DFT results

In experiments on Fe2Sr3O4Cl2 (I4/mmm), the ordered moment is 2.82 μB (for Fe). With hybrid DFT (HSE06), we obtain for Fe<sub>2</sub>Sr<sub>3</sub>O<sub>4</sub>Cl<sub>2</sub> in I4/mmm, No. 139 a density of states N(E) averaged over approximately E<sub>F</sub> ± 0.4 eV of 0.079 states/eV per atom, a near-E<sub>F</sub> spin polarization of -99.98 % and a maximum spin magnetic moment on a single atom of 3.713 μB.
With DFT (PBEsol), we obtain for Mg2In3MnS8 in R-3m a density of states N(E) averaged over approximately E<sub>F</sub> ± 0.4 eV of 0.171 states/eV per atom, a near-E<sub>F</sub> spin polarization of 65.05 % and a maximum spin magnetic moment on a single atom of 3.647 μB.
With DFT (PBEsol), we obtain for intermetallic LiZrCoPb in P4<sub>2</sub>/mmc, No. 131 a density of states N(E) averaged over approximately E<sub>F</sub> ± 0.4 eV of 0.449 states/eV per atom, a near-E<sub>F</sub> spin polarization of -25.88 %, a maximum spin magnetic moment on a single atom of 0.635 μB and a ΔE relative to the F-43m configuration of 187.2 meV/atom.
Calculations on W<sub>3</sub>NbS<sub>4</sub>Se<sub>4</sub> in P-6m2, No. 187 with TM yield a density of states N(E) averaged over approximately E<sub>F</sub> ± 0.4 eV of 0.224 states/eV per atom.
With DFT (r2SCAN), we obtain for Pd<sub>3</sub>Ge (palladium germanide) in Pmmn, No. 59 a density of states N(E) averaged over approximately E<sub>F</sub> ± 0.4 eV of 0.433 states/eV per atom.
With DFT (PBEsol), we obtain for MnFe<sub>3</sub>B<sub>4</sub> (manganese iron boride) in C2/c, No. 15 a density of states N(E) averaged over approximately E<sub>F</sub> ± 0.4 eV of 0.664 states/eV per atom, a near-E<sub>F</sub> spin polarization of -37.81 %, a maximum spin magnetic moment on a single atom of 1.585 μB and a ΔE relative to the Pmm2 configuration of -3.982 meV/atom.
With AM05, we obtain for Ta2MoAl7Co in Cm a density of states N(E) averaged over approximately E<sub>F</sub> ± 0.4 eV of 0.439 states/eV per atom.
Calculations on NiGa<sub>2</sub>S<sub>4</sub> (nickel gallium sulfide) in C2/m, No. 12 ((001) biaxial strain, ε = -4.5%) with DFT (LDA) yield a density of states N(E) averaged over approximately E<sub>F</sub> ± 0.4 eV of 0.398 states/eV per atom and a maximum spin magnetic moment on a single atom of 0.390 μB.
With DFT (r2SCAN), we obtain for VFe<sub>5</sub>S<sub>8</sub> (vanadium iron sulfide) in Pm, No. 6 ((001) biaxial strain, ε = -0.8%) a density of states N(E) averaged over approximately E<sub>F</sub> ± 0.4 eV of 0.647 states/eV per atom, a total energy per atom referenced to zero strain of 1.137 meV/atom and an average of the two in-plane principal stresses (tension taken as positive) of -1.374 GPa.
With DFT (LDA), we obtain for SnIn<sub>4</sub>Te<sub>7</sub> (tin indium telluride) in P-3m1, No. 164 (same cell size and shape as SnSb<sub>4</sub>Te<sub>7</sub>) a density of states N(E) averaged over approximately E<sub>F</sub> ± 0.4 eV of 0.403 states/eV per atom.
With optB88-vdW, we obtain for HfRuGe in Pnma (+0.5% biaxial strain in the (100) plane) a density of states N(E) averaged over approximately E<sub>F</sub> ± 0.4 eV of 0.432 states/eV per atom.
With optB88-vdW, we obtain for KBaMo<sub>6</sub>Se<sub>6</sub> (potassium barium molybdenum selenide) in P-6, No. 174 (same cell size and shape as KBaMo<sub>6</sub>Te<sub>6</sub>) a density of states N(E) averaged over approximately E<sub>F</sub> ± 0.4 eV of 0.369 states/eV per atom.
Calculations on BaRhBiO<sub>6</sub> (barium rhodium bismuth oxide) in P-31m, No. 162 with DFT (r2SCAN) yield a density of states N(E) averaged over approximately E<sub>F</sub> ± 0.4 eV of 0.298 states/eV per atom.
With DFT (PBEsol), we obtain for MgAgZn<sub>2</sub>Se<sub>4</sub> (magnesium silver zinc selenide) in Ama2, No. 40 a density of states N(E) averaged over approximately E<sub>F</sub> ± 0.4 eV of 0.380 states/eV per atom and a ΔE relative to the I-42m configuration of -12.46 meV/atom.
Calculations on Co<sub>2</sub>AgS<sub>4</sub> (cobalt silver sulfide) in Fd-3m, No. 227 with DFT (PBEsol) yield a density of states N(E) averaged over approximately E<sub>F</sub> ± 0.4 eV of 0.513 states/eV per atom.
With MS-B86bl, we obtain for Cr<sub>2</sub>OTeCl<sub>2</sub> in Pmmn, No. 59 (external pressure of 1 GPa) a density of states N(E) averaged over approximately E<sub>F</sub> ± 0.4 eV of 0.357 states/eV per atom, a near-E<sub>F</sub> spin polarization of 85.73 % and a maximum spin magnetic moment on a single atom of 3.506 μB.
Calculations on CrAu3 in I4/mmm with DFT (LDA) yield a density of states N(E) averaged over approximately E<sub>F</sub> ± 0.4 eV of 0.352 states/eV per atom, a Voigt–Reuss–Hill shear modulus of 52.80 GPa, a VRH Young's modulus of 144.3 GPa, a maximum spin magnetic moment on a single atom of 3.473 μB, a magnetocrystalline anisotropy K per atom (K > 0 for an easy axis) of 0.468 meV/atom and a MAE density (easy axis if positive) of 4.734 MJ/m³.
With DFT (PBEsol), we obtain for Ti3Au3Zn3Al2Ga in P-1 (P-1 order with 44% unlike pairs) a density of states N(E) averaged over approximately E<sub>F</sub> ± 0.4 eV of 0.589 states/eV per atom and a total energy minus that of the P-1 configuration in which 67% of pairs are unlike of -1.643 meV/atom.
With DFT (LDA), we obtain for MoSnS4 in Pmmn a density of states N(E) averaged over approximately E<sub>F</sub> ± 0.4 eV of 0.402 states/eV per atom.
With DFT (PBEsol), we obtain for intermetallic Hf<sub>3</sub>CdHg<sub>2</sub>Ga<sub>6</sub> in C2/m, No. 12 (external pressure of 9 GPa) a density of states N(E) averaged over approximately E<sub>F</sub> ± 0.4 eV of 0.298 states/eV per atom.
With r²SCAN+rVV10, we obtain for Ni<sub>4</sub>Ru<sub>3</sub>FeNb<sub>4</sub>Mg<sub>4</sub> in P-43m, No. 215 a density of states N(E) averaged over approximately E<sub>F</sub> ± 0.4 eV of 0.727 states/eV per atom.
With r²SCAN+D3(BJ), we obtain for ordered VNbS<sub>2.5</sub>Se<sub>1.5</sub> in Pm, No. 6 a density of states N(E) averaged over approximately E<sub>F</sub> ± 0.4 eV of 0.446 states/eV per atom, a near-E<sub>F</sub> spin polarization of 35.25 % and a maximum spin magnetic moment on a single atom of 1.428 μB.
Calculations on Ca<sub>2</sub>LuPd<sub>7</sub>P<sub>3</sub> (calcium lutetium palladium phosphide) in I-4m2, No. 119 with DFT (r2SCAN) yield a density of states N(E) averaged over approximately E<sub>F</sub> ± 0.4 eV of 0.341 states/eV per atom, a Voigt–Reuss–Hill shear modulus of 46.21 GPa, a VRH Young's modulus of 123.5 GPa, a C<sub>11</sub> of 182.5 GPa, a C<sub>12</sub> of 85.91 GPa and a C<sub>13</sub> of 102.7 GPa.
Calculations on AgGaSe<sub>2</sub> (silver gallium selenide) in Cm, No. 8 with hybrid DFT (HSE06) yield a density of states N(E) averaged over approximately E<sub>F</sub> ± 0.4 eV of 0.111 states/eV per atom.